FeIr<sub>2</sub> (No. 71) by r²SCAN => formation energy -0.05 eV/atom
Pa2CCl (R-3m) by r2SCAN+rVV10 => calculated band gap 0.00 eV
Rb<sub>3</sub>GdMgHfO<sub>6</sub> (No. 188) by r2SCANh => calculated band gap 5.02 eV
Ti<sub>2</sub>Os<sub>3</sub>Si (No. 65) by r²SCAN => shear modulus 159 GPa, Young's modulus 401 GPa
GdBeAlO<sub>4</sub> (No. 62) by HSE06 => calculated band gap 6.21 eV
ZrSiO (No. 129), (101)-oriented surface by r²SCAN => surface energy 1.05 J/m2
LaNiIn (No. 62) by PBEsol => bulk modulus 81 GPa
Rb<sub>2</sub>PtS (No. 63) by HSE06 => formation energy -0.77 eV/atom
Ba3SiO (R-3) by HSE06 => calculated band gap 0.00 eV; vs experimental value: Ba3SiO (orthorhombic inverse perovskite, Pnma): band gap 0.62 eV (ceramic, 300 K, diffuse reflectance)
Co<sub>5</sub>Rh<sub>16</sub>Ge<sub>7</sub> (No. 123) by r²SCAN => net magnetic moment 0.54 μB/atom
SrSiBH (P3m1) by r²SCAN => net magnetic moment 0.00 μB/atom
BaLaMgFeO<sub>5</sub> (No. 99), ion: H, by: interstitial, directions: 1 by HSE06 (on a learned potential's structures, which DFT didn't relax again where its forces were small, with any size correction from that potential's own relaxations, and in HSE06's lattice) => migration barrier for interstitial H along the easiest path, by HSE06 0.21 eV
LaWB4 (Pbam) by r²SCAN => density 8.74 g/cm³, cohesive energy 6.60 eV/atom
germanium triphosphide (No. 166) by r2SCAN+rVV10 => density 3.86 g/cm³, energy above competing phases 16 meV/atom, cohesive energy 3.67 eV/atom, states at Fermi level 0.20 per eV per atom
Mo<sub>3</sub>N<sub>2</sub> (No. 194) by r²SCAN => density 9.38 g/cm³, energy above competing phases 1 meV/atom, cohesive energy 5.73 eV/atom, states at Fermi level 0.48 per eV per atom
Mg<sub>2</sub>PdO<sub>4</sub> (No. 8) by HSE06 => calculated band gap 1.90 eV
CoFe<sub>7</sub>Mo<sub>12</sub>O<sub>48</sub> (No. 1) by r2SCAN+U => calculated band gap 2.88 eV
BaAgPO<sub>4</sub> (No. 62) by r²SCAN => density 5.29 g/cm³, energy above competing phases 52 meV/atom, cohesive energy 5.18 eV/atom
K<sub>2</sub>NaCu<sub>32</sub>Ag<sub>6</sub> (No. 164) by r²SCAN => mean surface energy of the equilibrium shape 0.30 J/m², share of the equilibrium shape on its main form of face 80 %, flatness of the equilibrium shape 7.51, elongation of the equilibrium shape 1, sphericity of the equilibrium shape 0.50, formation energy of a 5 nm particle 0.131 eV per atom
Ba<sub>2</sub>BiCuO<sub>6</sub> (No. 225) by r2SCAN+U => volume 13.9 Å³/atom
dibarium trisilicate (No. 14), (100)-oriented surface by r²SCAN => surface energy 0.80 J/m2
dicobalt boride (No. 70) by r²SCAN => formation energy -0.18 eV/atom
Cs<sub>7</sub>Zn<sub>12</sub>GaSe<sub>16</sub> (No. 1), (111)-oriented surface by r2SCAN+rVV10 => surface energy 0.44 J/m2
Sr<sub>3</sub>Fe<sub>2</sub>MoO<sub>9</sub> (No. 12) by r2SCAN+U => calculated least direct gap 1.53 eV
BaThSc<sub>2</sub>Ge<sub>2</sub>N (No. 129) by r²SCAN => bulk modulus 59 GPa
silica (No. 148) by HSE06 => calculated band gap 7.60 eV; vs experimental value: SiO2 (amorphous): band gap 8.9 eV (approximate)
LiMgTaO<sub>4</sub> (No. 91), neutral Va<sub>Ta</sub> by r²SCAN => change of the net moment by a vacancy 1 μB
Al<sub>5</sub>Ta<sub>24</sub>Se<sub>49</sub> (No. 6) by r2SCAN+D4 => formation energy -0.91 eV/atom
Sn<sub>2</sub>Nb<sub>2</sub>O<sub>7</sub> (No. 4) by r2SCAN+rVV10 => net magnetic moment 0.00 μB/atom
CuMg<sub>23</sub>Cd<sub>7</sub>GaO<sub>32</sub> (No. 1) by r2SCANh => calculated band gap with spin-orbit coupling 1.63 eV, energy above competing phases 120 meV/atom
BaTeO<sub>2</sub>F<sub>4</sub> (No. 1) by HSE06 => calculated least direct gap 4.56 eV, calculated band gap with spin-orbit coupling 4.57 eV
Hf<sub>6</sub>NTe<sub>2</sub> (No. 4) by r²SCAN (remark: the magnetic order is undecided) => largest atomic moment 0.20 μB, magnetisation 0.03 T, size of the spin polarisation at Fermi level 11 %